DFT results

revTPSS predicts that VWMo (P3m1) has a formation energy of -0.10 eV per atom.

r²SCAN gives monoclinic GdSiBO5 (#14) a formation energy of -3.20 eV per atom.

r²SCAN predicts that monoclinic ZnAs2 has a formation energy of -0.17 eV per atom. Experimentally, it has a formation enthalpy of -7.6 kcal/mol (298 K).

r²SCAN predicts that orthorhombic Cs2FeO4 (#62) has a formation energy of -1.58 eV per atom.

HSEsol predicts that triclinic Tl2Hg4AlCl9 (#2) has a formation energy of -1.00 eV per atom.

r2SCAN+U gives monoclinic BaMoO4 (#14) a formation energy of -2.63 eV per atom. Experimentally, BaMoO4 (I41/a) has a formation enthalpy of -370 kcal/mol (298 K).

r²SCAN gives ZnInF3 (P63/mmc) a formation energy of -2.23 eV per atom.

r²SCAN predicts that orthorhombic Sc3ON2 (#71) has a formation energy of -2.60 eV per atom.

r²SCAN predicts that cubic RbTaO3 has a formation energy of -2.84 eV per atom.

r²SCAN predicts that Ta2AuC (P63/mmc) has a formation energy of -0.49 eV per atom.

HSE06 predicts that tetragonal LiZnGaGeP2S2 (#113) has a formation energy of -0.69 eV per atom.

r²SCAN predicts that GaS (R3m) has a formation energy of -0.78 eV per atom. In the lab, GaS (P63/mmc) shows a formation enthalpy of -46.4 kcal/mol (298 K, combustion calorimetry).

r²SCAN gives Li2MgSi (F-43m) a formation energy of -0.26 eV per atom.

r²SCAN gives HgAs2 (Pna21) a formation energy of 0.03 eV per atom.

r2SCAN+rVV10 gives monoclinic TaNbSiTe4 (#14) a formation energy of -0.51 eV per atom.

r2SCAN+rVV10 gives rhombohedral PbSn3O8 (#148) a formation energy of -1.65 eV per atom.

r²SCAN predicts that ferroelectric orthorhombic ZrO2 has a formation energy of -3.73 eV per atom. Measurements on ZrO2 (baddeleyite, P21/c) find a formation enthalpy of -1100.6 kJ/mol (298 K).

r²SCAN predicts that rhombohedral Ge2Te3 (#166) has a formation energy of 0.01 eV per atom.

r²SCAN gives cubic Mn2TiSi (#225) a formation energy of -0.41 eV per atom.

PBE0 gives triclinic Ba3Si6O7(CN2)2N4 (#1) a formation energy of -1.86 eV per atom.

r²SCAN gives hexagonal TiNbB4 (#191) a formation energy of -0.96 eV per atom.

HSE06 predicts that orthorhombic Zn2In2RhVO9 (#20) has a formation energy of -1.66 eV per atom.

r²SCAN predicts that triclinic Li6Zn2Ta5Sb5O30 (#1) has a formation energy of -2.29 eV per atom.

r2SCAN+rVV10 gives cubic Na4Li7CuP4 (#215) a formation energy of -0.57 eV per atom.

r²SCAN gives LaGaN2 (Pna21) a formation energy of -0.99 eV per atom.

r2SCAN+rVV10 predicts that orthorhombic PbSn (#71) has a formation energy of 0.10 eV per atom.

r²SCAN gives monoclinic ZnAu2O4 (#12) a formation energy of -0.61 eV per atom.

r²SCAN gives NiAs-type MnSe (P63/mmc) a formation energy of -0.93 eV per atom. In experiments on MnSe (Fm-3m), the formation enthalpy is -0.85 eV/atom (powder, vapour decomposition).

r²SCAN gives orthorhombic Cs3AgAl4O8 (#29) a formation energy of -2.56 eV per atom.

r²SCAN predicts that LiGa4GeO8 (R3m) has a formation energy of -1.93 eV per atom.

r²SCAN predicts that tetragonal Cs2PbGe (#88) has a formation energy of -0.35 eV per atom.

r²SCAN predicts that trigonal Ra2ThPt2Au4 (#164) has a formation energy of -0.83 eV per atom.